## AlVC2 (R-3m)
PET-OMat-S (machine-learned potential) results
elastic constant C44: 144.6 GPa
Poisson's ratio (Hill average): 0.221
longitudinal speed of sound in a polycrystal: 9.833 km/s
transverse speed of sound in a polycrystal: 5.882 km/s
elastic Debye temperature: 922.4 K

## AgFe$_{3}$ (Pm$\bar{3}$m)
PBEsol results
energy of formation: 0.35 eV per atom

## defect chalcopyrite CdGa$_{2}$Te$_{4}$
PET-OMAD-S (machine-learned potential) results
energy of formation: -0.32 eV per atom

## InP, +0.75% isotropic strain within the (111) plane
PBEsol on HSE06 bands+SOC results
electron mobility at 300 K (mean over directions): 3817 cm²/(V s)
electron mobility at 300 K (in the strained plane, on average): 3846 cm²/(V s)
electron mobility at 300 K (normal to the strained plane): 3761 cm²/(V s)
hole mobility at 300 K (mean over directions): 234.4 cm²/(V s)
hole mobility at 300 K (in the strained plane, on average): 112.4 cm²/(V s)
hole mobility at 300 K (normal to the strained plane): 478.5 cm²/(V s)
observed: unstrained InP (F-43m): electron mobility = 5400 cm²/(V s) (300 K, handbook's upper value for pure samples); unstrained InP (cubic, F-43m): hole mobility = 150 cm²/(V s) (300 K)

## HfNbC2 (P4/mmm)
PBEsol results
resistivity times mean free path, ρλ (mean over directions): 9.988 10⁻¹⁶ Ω m²
resistivity times mean free path, ρλ (in the basal plane): 10.56 10⁻¹⁶ Ω m²
resistivity times mean free path, ρλ (along c): 9.013 10⁻¹⁶ Ω m²
Poisson's ratio (Hill average): 0.208
longitudinal speed of sound in a polycrystal: 7.264 km/s
transverse speed of sound in a polycrystal: 4.410 km/s

## CSi (P3m1), uniaxial strain ε = -1% along [1$\bar{1}$00]
PBEsol results
mean transverse strain: 0.146 %

## L10 PdZn
r2SCAN results
density of states within about 0.2 eV of the Fermi level: 0.209 states/eV per atom
mean Fermi velocity: 11.18 10⁵ m/s

## Rh
PBEsol results
volume: 13.5 Å³ per atom
observed: volume = 13.75 Å³/atom (diffraction)

## GeIn$_{2}$MgN$_{4}$ (I$\bar{4}$)
PBEsol results
hole mass (harmonic mean over directions): 0.328 m_e
shear modulus (Hill average): 68.41 GPa
Young's modulus (Hill average): 177.5 GPa
elastic constant C11: 194.9 GPa
elastic constant C12: 122.7 GPa

## CLi$_{2}$N$_{2}$ (I4/mmm), uniaxial strain ε = +1% along [001]
PBE results
hole mass (harmonic mean over directions): 1.169 m_e
energy relative to the unstrained cell: 0.343 meV/atom
uniaxial stress, positive in tension: 0.959 GPa

## rock salt ILi
PBE results
bulk modulus: 20 GPa
observed: bulk modulus = 17.1 GPa (NaCl structure, 298 K, adiabatic)

## rock salt BaS, -1.5% isotropic strain within the (111) plane
revPBE results
volume: 33.7 Å³ per atom
observed: unstrained BaS (Fm-3m): volume = 32.58 Å³/atom (diffraction)